Computed values

Cs2TeO3 (P321, No. 150) by r2SCAN meta-GGA -> magnetic moment 0.00 μB/atom
NaVWO6 (Cm) by r2SCAN+rVV10 -> elastic shear modulus 41 GPa, Young's modulus E 104 GPa
FeB2 (P6/mmm, No. 191) by r2SCAN meta-GGA -> largest atomic magnetic moment 1.94 μB, magnetisation μ_0M 1.03 T
tavorite-type Fe(SO4)F (C2/c, No. 15), transition: Néel by r2SCAN+U fit to orders -> paramagnetic Curie temperature θ_p by total-energy mapping of magnetic orders -258 K, magnon bandwidth W from a fit to the energies of magnetic configurations 25 meV, magnon velocity from energy mapping 12.3 km/s; vs observed: Curie-Weiss temperature = -194 K (fitted from 200 to 300 K, from the magnetic susceptibility, on a powder)
Li9Fe5O14 (C2/m, No. 12) by r2SCAN+U -> magnetic moment 0.46 μB/atom
ScNi4B (P6/mmm, No. 191) by r2SCAN meta-GGA -> magnetic moment 0.00 μB/atom
Mn5P3N8 (P1) by r2SCAN meta-GGA -> crystallographic density D_x 4.60 g/cm³, cohesive energy 4.58 eV atom⁻¹
Hf2AlC MAX phase by r2SCAN meta-GGA -> bulk modulus K 145 GPa
LaLuPt2 (Cmcm, No. 63) by r2SCAN meta-GGA -> crystallographic density D_x 13.05 g/cm³, ΔE vs. competing phases 40 meV atom⁻¹, cohesive energy 6.19 eV atom⁻¹, electronic DOS g(E_F) 0.46 per eV per atom
K2NiF4-type Sr2VO4 by HSE06 hybrid DFT -> largest atomic magnetic moment 0.78 μB, magnetisation μ_0M 0.13 T, lowest energy among non-FM spin configurations, referenced to FM 6 meV per magnetic atom
CsRu2P2 (I4/mmm, No. 139) by DFT (PBE) -> magnetic moment 0.00 μB/atom
Be2PdS3 (P42/mmc, No. 131) by r2SCAN, on the structure from r2SCAN, of the electrons alone, at long wavelengths -> refractive index n (r2SCAN) 2.707, r2SCAN birefringence 0.117
V2OF5 (C2, No. 5) by r2SCAN+U (remark: the magnetic order is undecided) -> largest atomic magnetic moment 1.16 μB, magnetisation μ_0M 0.35 T, lowest energy among non-FM spin configurations, referenced to FM 0.0 meV per magnetic atom
YFe3 (Pm-3m) by r2SCAN meta-GGA -> magnetic moment 1.71 μB/atom; vs observed: YFe3 (R-3m): net moment = 1.33 μB/atom (at 2 K, by SQUID magnetometry, on a polycrystal)
Sc2Fe3Be (P63/mmc, No. 194) by r2SCAN meta-GGA -> crystallographic density D_x 5.25 g/cm³, ΔE vs. competing phases 59 meV atom⁻¹, cohesive energy 4.41 eV atom⁻¹, electronic DOS g(E_F) 0.44 per eV per atom
Fe9Si (Cmmm, No. 65) by DFT (PBE) -> largest atomic magnetic moment 2.39 μB, magnetisation μ_0M 1.89 T, spin polarization ratio at the Fermi energy (absolute value) 7 %, lowest energy among non-FM spin configurations, referenced to FM 42 meV per magnetic atom